Computed values

GFN1-xTB (tight binding) predicts that monoclinic Ge2Si (C2/m, no. 12) (P = 2 GPa) has a lowest optical phonon frequency at Γ (imaginary shown as negative) of 67.81 cm-1.
DFT-PBEsol predicts that rhombohedral Mg3Zn2O5 (R-3m, no. 166) (-1.5% uniaxial deformation along [0001]) has an a-axis lattice constant of 3.011 angstrom, a lattice constant c of 35.98 angstrom, a calculated density of 5.003 g/cm³, a mean nearest-neighbour (NN) spacing of 2.103 angstrom, a shortest bond length from Mg to its first coordination sphere of 2.095 angstrom and a longest Mg bond length in the first coordination shell of 2.111 angstrom.
r2SCAN+rVV10 gives monoclinic BiBr (C2/m, no. 12) (in the BiI lattice) a harmonic average of the effective mass of holes over crystal directions of 0.812 mₑ.
CHGNet 0.3.0 (machine-learned potential) gives Ga2Al2N3As (P3m1) (+2% uniaxial strain along [11-20]) (remark: doubtful: it relaxed to a cell whose proportions differ from the given one's by over 8%) an atomic volume of 13.6 Å3/atom.
DFT-PBE gives an isolated sheet of AsI3 a calculated band-gap energy of 2.25 eV.
HSE06@PBE predicts that monoclinic B6P5N (Cm, no. 8) ([100]–[010] shear strain: +4.5%) has a calculated smallest direct gap of 2.685 eV.
SevenNet-l3i5 (machine-learned potential) predicts that tetragonal CdTa2O6 (P4_2/mnm, no. 136) has a bulk modulus of 184 GPa.
DFT-PBEsol gives trigonal K2NaCl3 (P-3m1, no. 164) an a-axis lattice constant of 4.250 angstrom, a lattice constant c of 10.52 angstrom, a calculated density of 2.095 g/cm³, a mean nearest-neighbour (NN) spacing of 2.984 angstrom, a shortest bond length from K to its first coordination sphere of 3.086 angstrom and a longest K bond length in the first coordination shell of 3.088 angstrom.
DFT-HSE06 predicts that YCdInO4 (R3m) has a calculated smallest direct gap of 2.529 eV.
rVV10 predicts that monoclinic CdSn5S6 (Pm, no. 6) ((010) plane strained biaxially by -1.5%) has a harmonic average of the effective mass of holes over crystal directions of 0.386 mₑ, a strain-induced change in total energy of 2.187 meV per atom and a mean in-plane stress (negative in compression) of -0.960 GPa.
DFT-PBEsol gives trigonal MgZn3O4 (P3m1, no. 156) (+4.5% uniaxial deformation along [0001]) (remark: doubtful) a static εr of 9.2.
DFT-PBEsol gives trigonal TaZrCN (P3m1, no. 156) (+1.2% uniaxial deformation along [1-100]) an a-axis lattice constant of 3.085 angstrom, a lattice constant c of 5.762 angstrom, a calculated density of 10.51 g/cm³, a mean nearest-neighbour (NN) spacing of 2.255 angstrom, a shortest bond length from N to its first coordination sphere of 2.248 angstrom and a longest N bond length in the first coordination shell of 2.335 angstrom.
DFT-PBEsol gives tetragonal Sn2CGe (P-4m2, no. 115) an atomic volume of 21.7 Å3/atom.
DFT (LDA) predicts that PbNi2O3 (Cmmm) (remark: doubtful) has an E_form of -1.00 eV atom⁻¹.
DFT-r2SCAN gives hexagonal Ta3AlC2 (P6_3/mmc, no. 194) an E_form of -0.67 eV atom⁻¹.
DFT-PBE predicts that monoclinic GaAlO3 (Cm, no. 8) (+3% uniaxial deformation along [100]) has an atomic volume of 10.4 Å3/atom.
revPBE predicts that tetragonal HfGeN2 (P4/mmm, no. 123) has a near-Fermi-level density of states (DOS, window half-width ≈ 0.2 eV) of 0.353 states/eV per atom and a mean magnitude of the group velocity on the Fermi surface of 7.029 10⁵ m/s.
DFT-PBEsol predicts that ScNi6AsP3 (P-6m2) (+1.2% uniaxial strain along [0001]) has a near-Fermi-level density of states (DOS, window half-width ≈ 0.4 eV) of 0.562 states/eV per atom.
AM05 predicts that cubic Rh (Fm-3m, no. 225) has a Fermi-level density of states of 1.235 states/eV per atom, a mean magnitude of the group velocity on the Fermi surface of 6.377 10⁵ m/s, a G_Hill of 178.9 GPa, an aggregate Young's modulus Y (VRH) of 447.6 GPa, a single-crystal elastic constant C11 of 476.0 GPa and a single-crystal elastic constant C12 of 210.7 GPa. In experiments on it, the shear modulus is 153 GPa, the Young's modulus is 379 GPa (fcc), the C11 is 412.6 GPa (single crystal, 300 K) and the C12 is 193.5 GPa (single crystal, 300 K).
PET-MAD-S 1.6+D3(BJ) (machine-learned potential) gives orthorhombic In2GaAlSb4 (Pmm2, no. 25) a Debye temperature ΘD from the average sound velocity of 217.6 K.
DFT-PBE predicts that hexagonal Ir2Cu3Al3 (P-6m2, no. 187) (P = 4 GPa) has a volume change of -2.443 %.
DFT-PBE predicts that orthorhombic CaInCo2Al8 (Cmmm, no. 65) has a near-Fermi-level density of states (DOS, window half-width ≈ 0.4 eV) of 0.269 states/eV per atom.
DFT-PBE gives CuPt-ordered InGaP2 (R3m, no. 160) ((0001) plane strained biaxially by +0.75%) an atomic volume of 23.9 Å3/atom.
DFT-PBEsol gives orthorhombic CaBr2 (-1% uniaxial deformation along [010]) an atomic volume of 31.9 Å3/atom. When unstrained CaBr2 (Pnnm) is measured, the volume is 32.74 Å³/atom (diffraction).